Simulation summary

Compound & Space group & System & experimental value & Theory & Remark & Result \\
\hline
clinopyroxene CaFeGe2O6 & - & - & ordered moment 4.4 μB (for Fe, 4 K, neutron powder diffraction) & DFT-PBEsol & - & density of states within about 0.4 eV of the Fermi level 0.221 states/eV per atom; spin polarisation near the Fermi level -94.70 %; largest spin moment on one atom 3.485 μB \\
rhombohedral CsAcSSe & #160 & (11-20) face, slab thickness = 8.9 Å & - & sX-LDA & - & theoretical band gap 2.7 eV \\
tetragonal ZrNbGa & #129 & neutral Nb antisite on the Zr site, 24-atom host supercell, chemical potentials taken from the elemental phases & - & DFT (r2SCAN) & - & formation energy 0.7 eV \\
orthorhombic K5H4F & #71 & (100) face, slab thickness = 3.9 Å & - & hybrid DFT (HSE06) & - & electron affinity 0.8 eV \\
tetragonal V5Mo4Rh & #123 & (101) face, slab thickness = 11.9 Å & - & r²SCAN+SOC & - & surface energy 3.1 J/m2 \\
monoclinic RuPtO4 & #14 & (010) face, slab thickness = 4.5 Å & - & DFT (LDA) & - & work function 6.5 eV \\
monoclinic Ca2W2N5 & #12 & (001) face, slab thickness = 11.4 Å & - & hybrid DFT (HSE06) & - & work function 2.6 eV \\
cubic Rb3CrF6 & #225 & - & - & r²SCAN+rVV10 & - & formation energy -3.1 eV/atom \\
KNaCu2Te2 & P-3m1 & (11-20) surface, 11.0 Å film & - & SCAN+rVV10 & - & ionization potential 4.2 eV \\
trigonal SrScPt2Ga2 & #164 & (11-20) face, slab thickness = 8.8 Å & - & hybrid DFT (HSE06) & doubtful: it includes the strain energy of another functional's geometry & surface energy 1.2 J/m2 \\
CaCr2B6 & Immm & neutral Ca-on-Cr antisite, 27-atom cell, from the pure elements & - & DFT-PBEsol & - & formation energy 5.4 eV \\
Sc2TiGa9 & P4/mmm & - & - & vdW-DF2 & - & density of states within about 0.4 eV of the Fermi level 0.418 states/eV per atom \\
orthorhombic Sc6Ag5Cu & #71 & - & - & HSE12s & - & density of states within about 0.4 eV of the Fermi level 0.584 states/eV per atom \\
orthorhombic SrYAgSSe2 & #63 & (110) face, slab thickness = 11.8 Å & - & r²SCAN+rVV10 & - & surface energy 0.9 J/m2 \\
tetragonal CaY4Rh5 & #123 & (110) face, slab thickness = 4.8 Å & - & DFT (r2SCAN) & - & mean distance to the nearest neighbour 2.717 Å; distance between the film's outermost nuclei 2.686 Å; shortest distance between two atoms 2.619 Å \\
monoclinic La3NOS2 & #12 & - & - & MACE-MPA-0 (machine-learned potential) & - & bulk modulus 69 GPa \\